First-principles data

formula  space group  system  lab value  theory  remark  result
CrSe  P63/mmc  -  ordered moment = 2.9 μB (powder, for Cr, in the basal plane, neutron diffraction)  MS2  not the ground state  density of states within about 0.2 eV of the Fermi level 0.565 states/eV per atom; mean Fermi velocity 3.768 10⁵ m/s; spin polarisation near the Fermi level 37.37 %; largest spin moment on one atom 3.017 μB
AlBNSb  No. 8  -  -  r²SCAN  -  density of states within about 0.2 eV of the Fermi level 0.204 states/eV per atom
BiTl2K  No. 225  -  -  GGA-PBEsol  -  density of states within about 0.2 eV of the Fermi level 0.150 states/eV per atom; mean Fermi velocity 6.626 10⁵ m/s
Ni3IrRu4  No. 42  -1% equibiaxial strain in (010)  -  GGA-PBEsol  -  density of states within about 0.2 eV of the Fermi level 1.296 states/eV per atom; energy relative to the unstrained cell 4.754 meV/atom; mean in-plane stress, positive in tension -5.709 GPa
Co6FeMn  No. 123  under uniaxial strain of -2.4% in the [110] direction  -  DFT-LDA  -  density of states within about 0.2 eV of the Fermi level 1.549 states/eV per atom; spin polarisation near the Fermi level 24.64 %; largest spin moment on one atom 1.907 μB; uniaxial stress, positive in tension -12.46 GPa
NiPtFe6  No. 123  ε = +1.5% along [110], all other strain components zero  -  GGA-PBEsol  -  density of states within about 0.2 eV of the Fermi level 0.965 states/eV per atom; spin polarisation near the Fermi level -58.62 %; largest spin moment on one atom 2.717 μB; energy relative to the unstrained cell 1.903 meV/atom; uniaxial stress, positive in tension 3.774 GPa
FeB-type TiSi  -  under uniaxial strain of -1% in the [010] direction  -  r²SCAN  -  density of states within about 0.2 eV of the Fermi level 0.287 states/eV per atom; energy relative to the unstrained cell 1.115 meV/atom; uniaxial stress, positive in tension -2.282 GPa
SrCaRu2O6  I-42m  -  -  r²SCAN  -  density of states within about 0.2 eV of the Fermi level 0.275 states/eV per atom; spin polarisation near the Fermi level -95.63 %; largest spin moment on one atom 1.429 μB
TiN  -  lattice fixed to that of HfN  -  GGA-PBE  -  density of states within about 0.2 eV of the Fermi level 0.574 states/eV per atom; mean Fermi velocity 5.540 10⁵ m/s; Drude plasma energy (mean over directions) 6.405 eV; resistivity times mean free path, ρλ (mean over directions) 6.886 10⁻¹⁶ Ω m²
Ni2LaSi2  No. 139  -  -  r²SCAN  -  density of states within about 0.2 eV of the Fermi level 0.699 states/eV per atom
Si7C3  No. 44  pressure: 8 GPa  -  GFN1-xTB (tight binding)  -  density of states within about 0.2 eV of the Fermi level 0.249 states/eV per atom
InTe-II  -  pressure: 2 GPa  -  r2SCAN+D3(BJ)  -  density of states within about 0.2 eV of the Fermi level 0.435 states/eV per atom; mean Fermi velocity 10.37 10⁵ m/s
rock-salt NbC  Fm-3m  -  -  SCAN  -  density of states within about 0.2 eV of the Fermi level 0.358 states/eV per atom; mean Fermi velocity 8.341 10⁵ m/s
AlInPSb  No. 156  -  -  r²SCAN  -  density of states within about 0.2 eV of the Fermi level 0.028 states/eV per atom
Ni2PdCo  No. 25  +1.2% equibiaxial strain in (010)  -  GGA-PBEsol  -  density of states within about 0.2 eV of the Fermi level 1.443 states/eV per atom; mean Fermi velocity 2.069 10⁵ m/s; spin polarisation near the Fermi level -78.47 %; largest spin moment on one atom 1.818 μB; energy relative to the unstrained cell 3.716 meV/atom; mean in-plane stress, positive in tension 4.138 GPa
CoFeB2  No. 31  (001) biaxial strain, ε_∥ = +3%, ε_⊥ = 0  -  GGA-PBE  -  density of states within about 0.2 eV of the Fermi level 0.611 states/eV per atom; spin polarisation near the Fermi level -66.38 %; largest spin moment on one atom 1.311 μB